Computed values

Calculations on HfTi2O (Cmmm) with HSE06 hybrid DFT yield a formation energy per atom of -1.50 eV/atom. With GGA-PBEsol, we obtain for BaCaCdTe3 (Cmcm) a calculated energy band gap of 1.37 eV. Calculations on tetragonal ordered Mg0.5Cd0.5Te (No. 115) with HSE06 hybrid DFT yield a cell volume per atom of 34.5 Å³ per atom. With r2SCAN+D3(BJ), we obtain for LaAg2Au2In (Imm2) (remark: doubtful: it includes the strain energy of another functional's geometry) a formation energy per atom of -0.44 eV/atom. With PET-MAD-S 1.6 (machine-learned potential), we obtain for tetragonal CaRh4P3 (No. 123) an elastic constant C44 of 70.80 GPa, a Poisson's ratio (Voigt–Reuss–Hill average) of 0.257, a polycrystalline longitudinal sound velocity of 5.871 km s⁻¹, a polycrystalline shear wave velocity of 3.359 km s⁻¹ and a Debye temperature derived from elastic moduli of 450.5 K. With r2SCAN+D3(BJ)-ATM, we obtain for NiAs-type magnesium telluride (remark: without LO-TO splitting) a highest Γ-point phonon frequency of 313 cm-1. With r2SCAN meta-GGA, we obtain for InGa4Al2As7 (R3m) (remark: without LO-TO splitting) a highest Γ-point phonon frequency of 384 cm-1. Calculations on monoclinic InAl3AsSb3 (No. 6) with r2SCAN+D3(BJ) yield a formation energy per atom of -0.27 eV/atom. Calculations on triclinic NbS2IBr (No. 2) with HSE06+D3(BJ) yield a formation energy per atom of -1.08 eV/atom. Calculations on monoclinic Ag3BiSe4 (No. 12) with r2SCAN meta-GGA yield a formation energy per atom of -0.19 eV/atom. With GGA-PBEsol, we obtain for AgAlSTe (I212121) a direction-averaged hole mass m_h (harmonic mean) of 0.472 m_e. Calculations on trigonal CsKPbF6 (No. 156) with GGA-PBEsol yield a maximum zone-centre phonon frequency ω_max of the modelled cell of 488.5 cm-1. Calculations on Cd2SO (P-4m2) with GGA-PBEsol (remark: doubtful: two programs disagree under PBEsol) yield an average lattice thermal conductivity at 300 K of 7.038 W/m-K, a κ_lat ⊥ c at 300 K of 8.275 W/m-K, a κ_L,c(300 K) of 4.564 W/m-K and an average lattice thermal conductivity of the isotopically pure crystal at 300 K of 7.213 W/m-K. Calculations on LaNiRuSi2 (I-4m2) (on the lattice of LaNiRuGe2) with HSE06 hybrid DFT (remark: without LO-TO splitting) yield a highest Γ-point phonon frequency of 361 cm-1. Calculations on orthorhombic NaH2I (No. 59) with r2SCAN+D3(BJ) (remark: without LO-TO splitting) yield a highest Γ-point phonon frequency of 4385 cm-1. With Stillinger-Weber (force field), we obtain for Cd3HgZn2Te6 (P3m1) a cell volume per atom of 31.9 Å³ per atom. Calculations on triclinic RbB3S5 (No. 1) with r2SCAN meta-GGA (remark: doubtful) yield a direction-averaged hole mass m_h (harmonic mean) of 2.735 m_e. With HSE06 hybrid DFT, we obtain for orthorhombic Cs2Rb2AuIBr2 (No. 65) a calculated energy band gap of 4.01 eV. Calculations on tetragonal K2FeGeTe4 (No. 121) with HSE06 hybrid DFT (remark: doubtful: the cell isn't fully relaxed) yield a cell volume per atom of 33.4 Å³ per atom. Calculations on tetragonal Ti4Pt4PbSi3 (No. 121) with r2SCAN meta-GGA (remark: without LO-TO splitting) yield a highest Γ-point phonon frequency of 359 cm-1. Calculations on LaPdAs (P63/mmc) with GGA-PBEsol yield a density of states within about 0.2 eV of the Fermi energy of 0.437 states/eV per atom. Calculations on InGa3P2As2 (P-4m2) with GGA-PBEsol yield a VRH shear modulus G of 41.06 GPa, an isotropic Young's modulus in the Voigt–Reuss–Hill (VRH) scheme of 103.5 GPa, an elastic constant C11 of 135.1 GPa, an elastic constant C12 of 27.41 GPa and an elastic constant C13 of 53.00 GPa. With HSE06 hybrid DFT, we obtain for tetragonal ZrTa5Pt2 (No. 115) (on the lattice of TiTa5Pt2) a density of states within about 0.2 eV of the Fermi energy of 0.480 states/eV per atom. Calculations on tetragonal Ta2Au2In (No. 139) (on the lattice of Ta2Rh2In) with r2SCAN meta-GGA yield a (ρλ)_c of 15.98 10⁻¹⁶ Ω m². Calculations on rhombohedral MgCd4Se2Te3 (No. 160) (at 6 GPa) with B3PW91 yield a calculated energy band gap of 1.76 eV. With r2SCAN+D3(BJ), we obtain for trigonal Sb4Se4BrCl3 (No. 156) (-3.6% uniaxial strain along [1-100]) a lattice parameter along the a axis of 7.816 Å, a unit-cell parameter c of 6.292 Å and a volumetric mass density of 4.804 g/cm3. Calculations on β-gallia (No. 12) (+1% uniaxial strain along [010]) with HSE06 hybrid DFT yield a calculated direct gap E_g,dir of 4.166 eV. Experiment gives unstrained Ga2O3 (β, C2/m) a smallest direct gap of 4.9 eV (ARPES). Calculations on rutile GeO2 (P42/mnm) (+2% uniaxial strain along [110], other dimensions held) with HSE06 hybrid DFT yield a calculated energy band gap of 3.55 eV. Measurements on unstrained GeO2 (rutile, P42/mnm) find a band gap of 4.68 eV (10 K, optical absorption). Calculations on Zr2Al (I4/mcm) (on the lattice of Zr2Si) with r2SCAN meta-GGA yield an electron-phonon resistivity at 300 K of 37.8 μΩ cm. Measurements on unstrained Zr2Al (phase not stated) find a resistivity of 80 μΩ cm (293 K). With GGA-PBEsol, we obtain for B1 titanium monocarbide (+0.5% uniaxial strain along [110]) a density of states within about 0.2 eV of the Fermi energy of 0.150 states/eV per atom, a strain energy per atom of 0.305 meV per atom and an axial stress under uniaxial loading (tensile positive) of 2.119 GPa. Calculations on monoclinic Pb2Sn2Se2TeS (No. 8) with rSCAN (remark: doubtful: it includes the strain energy of another functional's geometry) yield a formation energy per atom of -0.48 eV/atom. Calculations on monoclinic BiSbTe3 (No. 10) with rVV10 yield a K_0 of 34 GPa.